[DFT (PBEsol)] GaRbTe2 (P63/mmc, No. 194): volume = 31.6 Å³ per atom
[vdW-DF2] HfTe2 (P-3m1, No. 164): volume = 35.2 Å³ per atom
[HSEsol] B2BaO6Zr (R-3, No. 148), (0001) plane strained biaxially by +2%: computed band gap = 5.69 eV
[SevenNet-0 (machine-learned potential)] HfN5NbTi3 (R3m, No. 160), (0001) plane strained biaxially by -1%: volume = 10.3 Å³ per atom
[HSE06@PBE] ordered Hf0.25Zr0.75Se2 (Amm2, No. 38): computed band gap = 1.24 eV
[PET-MAD-S 1.6 (machine-learned potential)] HfNb2S8Sn (P3m1, No. 156) (remark: doubtful: it includes the strain energy of another functional's geometry): formation energy = -1.14 eV per atom
[MS2] NbPtS4 (C2/m, No. 12), P = 1.5 GPa: density of states within about 0.2 eV of the Fermi level = 0.615 states/eV per atom
[DFT (PBE)] ordered Sn0.5Si0.5O2 (Cmmm, No. 65) (remark: without LO-TO splitting): highest zone-center phonon = 802 cm⁻¹
[DFT (PBEsol)] HFeS2 (Cmcm): spin polarisation near the Fermi level = -24.15 %, largest spin moment on one atom = 0.514 μB
[HSE06@PBE] ordered Ge0.25Si0.75O2 (C2, No. 5), (001) plane strained biaxially by +1.6%: computed band gap = 6.69 eV
[DFT (PBE)] ordered Ge0.625Si0.375 (P3m1, No. 156) (remark: doubtful: it includes the strain energy of another functional's geometry): formation energy = 0.04 eV per atom
[WC] GeSe, two-dimensional structure, uniaxial strain εxx = +0.8%, x ∥ shortest lattice vector: ionization energy = 4.37 eV
[DFT (PBE)] KLaO6Ru2 (P4/mmm, No. 123), uniaxial strain ε = +1.2% along [001]: mean transverse strain = -0.488 %
[AM05] KNi2Se2 (I4/mmm, No. 139): volume = 19.5 Å³ per atom; vs lab value: volume = 20.49 Å³/atom (diffraction)
[PET-OMAD-S (machine-learned potential)] Pt2GeSi (Pmma), +2% biaxial strain in the (001) plane: volume = 15.5 Å³ per atom
[MACE-MPA-0 (machine-learned potential)] MgSSeZn (P3m1, No. 156), (0001) in-plane biaxial strain of +2%, no out-of-plane cell relaxation: energy relative to the unstrained cell = 7.126 meV/atom, mean in-plane stress, positive in tension = 2.317 GPa
[PET-OMat-S (machine-learned potential)] Ga3AlO6 (Cm), +1.5% biaxial strain in the (001) plane: energy relative to the unstrained cell = 5.120 meV/atom, mean in-plane stress, positive in tension = 5.034 GPa
[SevenNet-0 (machine-learned potential)] Cr2MnP3 (P-3m1) (remark: doubtful: it relaxed to a cell whose proportions differ from the given one's by over 8%): bulk modulus = 162 GPa
[DFT (PBEsol)] wurtzite BeO (P63mc, No. 186), uniaxial strain ε = +1% along [11-20]: lattice constant a = 2.697 Å, lattice constant c = 4.371 Å, density = 2.997 g/cm³, mean distance to the nearest neighbour = 1.646 Å, shortest distance from O to its first shell of neighbours = 1.646 Å, longest distance from O to its first shell of neighbours = 1.654 Å; vs lab value: unstrained BeO (hexagonal, P63mc): a = 2.7, c = 4.39 Å; unstrained BeO (α, P63mc): density = 3.01 g/cm³
[rev-vdW-DF2] Ge4TiV (F222, No. 22), uniaxial strain ε = +0.8% along [100]: density of states within about 0.2 eV of the Fermi level = 0.470 states/eV per atom
[DFT (PBE)] Mn6NiPt5 (Pmmm, No. 47): volume = 14.7 Å³ per atom
[r2SCAN meta-GGA] bct Sn (I4/mmm) (remark: doubtful: the k-mesh, or the interpolation on it, may be too coarse): bulk modulus = 44 GPa; vs lab value: bulk modulus = 56.65 GPa (body-centered tetragonal, high-pressure phase, extrapolated to zero pressure, diamond anvil XRD)
[HSE06 hybrid DFT] SSeW, two-dimensional structure, in-plane strain: -0.75%, biaxial (remark: doubtful): electron affinity = 3.75 eV
[DFT (PBEsol)] Cd2IP (R3m, No. 160), +3% [1-100] uniaxial strain, lateral dimensions fixed: mean distance to the nearest neighbour = 2.598 Å, shortest distance from P to its first shell of neighbours = 2.440 Å, longest distance from P to its first shell of neighbours = 2.552 Å
[WC] rock-salt CdO, P = 3 GPa (remark: doubtful): density of states within about 0.2 eV of the Fermi level = 0.041 states/eV per atom
[DFT (PBEsol)] Ag2F5Li3 (Immm, No. 71), (001) plane strained biaxially by +1.6%: lattice constant a = 2.919 Å, lattice constant b = 4.468 Å, lattice constant c = 16.35 Å, density = 5.163 g/cm³, mean distance to the nearest neighbour = 2.055 Å, shortest distance from Ag to its first shell of neighbours = 2.335 Å
[DFT (PBEsol)] Al2C4Nb3Ti3 (P-3m1, No. 164): formation energy = -0.76 eV per atom
[HSE06@PBE] GeS, two-dimensional structure, in-plane strain: +2.4%, biaxial: computed smallest direct gap = 2.149 eV
[DFT (PBE)] Ni3IrGe2Si2 (I4mm), -1% uniaxial strain along [110]: density of states within about 0.2 eV of the Fermi level = 0.230 states/eV per atom, energy relative to the unstrained cell = -0.018 meV/atom, uniaxial stress, positive in tension = -0.154 GPa
[PBE+D3(BJ)] ordered Zn0.5Hg0.5I2 (P-4m2, No. 115): bulk modulus = 15 GPa
[PET-OMat-S (machine-learned potential)] N5Nb4V (R-3m, No. 166): volume = 10.6 Å³ per atom
[DFT (PBE)] Pb3S2Se3Sn2 (R3m, No. 160), (001) plane strained biaxially by +3%: energy relative to the unstrained cell = 5.844 meV/atom, mean in-plane stress, positive in tension = 1.240 GPa